DFT results

- B2NP [I-42d], under biaxial strain of -3.6% in the (001) plane: DFT-r2SCAN volume 8 Å³ per atom
- CuBrCl [P21/m]: HSE06+D3(BJ) (remark: doubtful) net moment 0.3 μB per atom
- ilmenite NbLiO3: PET-OMat-S (machine-learned potential) (remark: without LO-TO splitting) top optical phonon 751 cm⁻¹ [expt.: highest zone-centre phonon = 738 cm⁻¹ (powder, Raman scattering)]
- InCuSc [F-43m]: optB88-vdW volume 20 Å³ per atom
- WZr4 [I4/m], cell parameters taken from Ta4W: DFT-r2SCAN computed band gap 0.0 eV
- Pb3Mg2 [R-3m], +3.6% shear deformation between [0001] and [11-20]: rMS-RPBEl (remark: doubtful) density of states within about 0.2 eV of the Fermi level 0.475 states/eV per atom
- ordered YFe2Si1.5Ge0.5 [Amm2], under biaxial strain of -2.4% in the (001) plane: DFT-HSE06 volume 14 Å³ per atom
- CaNi3ZnAl [P2/m], -0.5% uniaxial strain along [100]: DFT-HSE06 volume 15 Å³ per atom
- NiCo3Nb2Si4 [C222]: DFT-PBEsol density of states within about 0.4 eV of the Fermi level 0.625 states/eV per atom, spin polarisation near the Fermi level 1.21 %, shear modulus (Hill average) 104.1 GPa, Young's modulus (Hill average) 269.5 GPa, highest zone-centre vibration of the computed cell 550.9 cm⁻¹, largest spin moment on one atom 0.120 μB
- rhombohedral graphite (C), -1% strain applied along the [11-20] axis: GFN1-xTB (tight binding) lowest optical phonon at the zone centre (negative if imaginary) 759.6 cm⁻¹
- ZrCuGe [I4/mmm], cell parameters taken from CuTiGe: PBEsol+SOC density of states within about 0.2 eV of the Fermi level 0.282 states/eV per atom
- ZrGe [P63/mmc]: DFT-r2SCAN density of states within about 0.2 eV of the Fermi level 0.159 states/eV per atom, mean Fermi velocity 5.263 10⁵ m/s, Drude plasma energy (mean over directions) 2.763 eV, Drude plasma energy (in the basal plane) 2.524 eV, Drude plasma energy (along c) 3.187 eV, resistivity times mean free path, ρλ (mean over directions) 42.90 10⁻¹⁶ Ω m²
- MoCrLa2O8 [C2], +3% strain applied along the [001] axis: DFT-PBEsol net moment 0.2 μB per atom
- CuAgSn8 [C222]: DFT-PBEsol (remark: without LO-TO splitting) top optical phonon 158 cm⁻¹
- BiCaO2Cl [P21/m]: DFT-r2SCAN lowest optical phonon at the zone centre (negative if imaginary) 70.56 cm⁻¹, mean electronic relative permittivity 3.779, long-wavelength refractive index (mean over directions) 1.944
- Ga3BNAs3 [Cm]: v2-sregTM density of states within about 0.2 eV of the Fermi level 0.067 states/eV per atom
- In3B2NAs4 [R3m]: MACE-MPA-0 (machine-learned potential) shear modulus (Hill average) 21.11 GPa, Young's modulus (Hill average) 56.97 GPa, elastic constant C11 86.12 GPa, elastic constant C12 36.05 GPa, elastic constant C13 57.12 GPa, elastic constant C33 112.8 GPa
- Cu2YCaGe2 [P-3m1]: SG4 computed band gap 0.0 eV
- Cd2AgZn [Pm]: PET-OMAD-S (machine-learned potential) volume 18 Å³ per atom
- Pd5Co [P-62m], under biaxial strain of +1.5% in the (10-10) plane: DFT-PBEsol (remark: without LO-TO splitting) top optical phonon 218 cm⁻¹
- Ga2ZnPt3 [P4/mmm]: MACE-MPA-0 (machine-learned potential) elastic constant C11 161.8 GPa, elastic constant C12 200.1 GPa, elastic constant C13 147.2 GPa, elastic constant C33 292.4 GPa, elastic constant C44 35.89 GPa
- Cr2LaSi2C [P4/mmm], +0.5% strain applied along the [001] axis: SevenNet-0 (machine-learned potential) lowest optical phonon at the zone centre (negative if imaginary) 101.6 cm⁻¹
- HfPdZn2 [F-43m]: DFT-PBEsol volume 16 Å³ per atom
- TiTa3Si2 [Fmm2], +1.5% biaxial strain in the (001) plane: DFT-PBEsol lowest optical phonon at the zone centre (negative if imaginary) 108.3 cm⁻¹
- CuScOS [R-3m]: MACE-MPA-0 (machine-learned potential) (remark: without LO-TO splitting) top optical phonon 431 cm⁻¹
- Ti2Se3 [R-3c], under biaxial strain of +1% in the (0001) plane: MACE-MPA-0 (machine-learned potential) volume 21 Å³ per atom
- V3Sb [Pm-3n], cell parameters taken from V3Ge: HSE12s (remark: without LO-TO splitting) top optical phonon 347 cm⁻¹
- Al3Sc2GaN6 [P3m1]: PET-OMAD-S (machine-learned potential) energy of formation -1.4 eV per atom
- SnKH [Ama2]: DFT-r2SCAN computed band gap 0.6 eV
- CuAgTi2 [P4mm]: PET-MAD-S 1.6 (machine-learned potential) bulk modulus 118 GPa
- GeTiO4 [Cmmm]: rigid-ion Morse (force field) lowest optical phonon at the zone centre (negative if imaginary) 223.8 cm⁻¹
- W3Ir [Pm-3n]: DFT-PBEsol bulk modulus 337 GPa